DFT results

Within DD-RSH-CAM, C<sub>6</sub>H<sub>2</sub>Cl<sub>4</sub> in #14 is found to have a calculated minimum direct energy gap of 6.272 eV. Within HSE, Nb2SbO7F in Cmmm (-3% biaxial strain in the (001) plane) is found to have a length of lattice vector a of 6.230 Å, a b-axis length of 10.38 Å, a lattice constant c of 3.819 Å, a density of 5.900 g/cm³, a mean nearest-neighbor separation of 1.930 Å and a distance from fluorine to the closest atom in its first coordination shell of 2.027 Å. Within GGA-PBEsol, the barium strontium thallium iodide BaSrTl<sub>2</sub>I<sub>6</sub> in #146 (+4.5% [0001] uniaxial strain) is found to have a photon energy at which the absorption coefficient reaches 10 μm⁻¹ of 3.589 eV, a reflectance R at λ = 589 nm of 15.38 %, a n at 589 nm of 2.290, an optical extinction coefficient at a wavelength of 589 nm of 0.000, a n at 193 nm of 1.381 and an optical extinction coefficient at a wavelength of 193 nm of 1.390. Within GGA-PBEsol, n = 2 Ruddlesden–Popper Ti<sub>2</sub>Sr<sub>3</sub>O<sub>7</sub> (ε<sub>biax</sub> = -4.5% in the (110) plane) is found to have a calculated minimum direct energy gap of 1.952 eV. Within r²SCAN, MgCd3Zn2Se6 in Cm is found to have a volume of 26.3 Å³ per atom. Within r²SCAN, Hf4InC2Sb in P-6m2 (at 5 GPa) is found to have a volume of 16.9 Å³ per atom. Within LDA, the La-Co-Ga compound La<sub>2</sub>CoGa<sub>8</sub> in #123 is found to have a mean density of states in a window of roughly ±0.4 eV centred on E<sub>F</sub> of 0.423 states/eV per atom. Within HISS, C4H6N6O3 in C2/c (-2.4% biaxial strain in the (001) plane) is found to have a calculated minimum direct energy gap of 3.714 eV. the palladium platinum nickel germanide PdPtNi<sub>2</sub>Ge<sub>2</sub> in #99 was studied in vdW-DF2, where its mean density of states in a window of roughly ±0.2 eV centred on E<sub>F</sub> equals 0.207 states/eV per atom. γ-zirconium monohydride was studied in GGA-PBEsol, where its volume equals 12.7 Å³ per atom. Measurements on ZrH (P42/mmc) find a volume of 13.01 Å³/atom (diffraction). Within rev-vdW-DF2, As<sub>2</sub>Te<sub>5</sub> in #12 (ε<sub>biax</sub> = -1% in the (100) plane) is found to have a calculated electronic band gap of 0.00 eV. Within optPBE-vdW, the Ir-Ni-Zn compound IrNiZn<sub>6</sub> in #25 is found to have a mean density of states in a window of roughly ±0.2 eV centred on E<sub>F</sub> of 0.356 states/eV per atom. the rubidium nickel fluoride Rb<sub>2</sub>NiF<sub>5</sub> in #123 (FM ordering) was studied in r²SCAN, where its E<sub>form</sub> equals -2.60 eV/atom. trifluorophosphine in #40 was studied in HSE06+D3, where its calculated electronic band gap equals 7.28 eV. Within PET-OMat-S+D3(BJ) (machine-learned potential), C10H12N2 in Cc (at 1 GPa) (remark: doubtful: it relaxed to a cell whose proportions differ from the given one's by over 8%) is found to have a volume of 8.0 Å³ per atom. Experimentally, C10H12N2 (Cc) at ambient pressure has a volume of 8.86 Å³/atom (100 K, diffraction). Within GGA-PBEsol, the Hf-Nb-Fe compound Hf<sub>3</sub>NbFe<sub>4</sub> in #123 is found to have an E<sub>form</sub> of -0.30 eV/atom. Within r²SCAN, ZnCd<sub>5</sub>S<sub>2</sub>Te<sub>4</sub> in #8 (ε<sub>biax</sub> = -1.5% in the (001) plane) is found to have a volume of 30.0 Å³ per atom. the Pd-Ni-Au-Sn compound Pd<sub>6</sub>Ni<sub>2</sub>AuSn<sub>3</sub> in #12 was studied in MACE-MPA-0 (machine-learned potential), where its G<sub>H</sub> equals 48.88 GPa, its Young's modulus (Voigt–Reuss–Hill average) equals 131.2 GPa, its Poisson's ratio (Hill) equals 0.342, its longitudinal sound velocity v<sub>l</sub> (polycrystalline) equals 4.261 km/s, its aggregate shear-wave velocity V<sub>S</sub> equals 2.086 km/s and its θ<sub>D</sub> from elastic constants equals 276.1 K. Within LDA, Sc<sub>6</sub>TeO<sub>12</sub> in #148 (P = 8 GPa) is found to have a calculated electronic band gap of 3.89 eV. Within r2SCAN+D3(BJ), Mo2SnS6 in P3m1 is found to have an E<sub>form</sub> of -0.69 eV/atom. the Ti-Mn-Co-Ga compound TiMnCoGa in #216 was studied in LDA, where its calculated electronic band gap equals 0.00 eV. the Li-Hf-Rh-Zn compound LiHfRh<sub>4</sub>Zn<sub>2</sub> in #123 was studied in GGA-PBEsol, where its volume equals 14.0 Å³ per atom. Zn<sub>2</sub>Si<sub>2</sub>P<sub>3</sub>Bi in #5 was studied in HSE, where its volume equals 21.4 Å³ per atom. Within PET-OMAD-S (machine-learned potential), Cs<sub>2</sub>Cd<sub>2</sub>SbBi in #99 is found to have a volume of 36.3 Å³ per atom.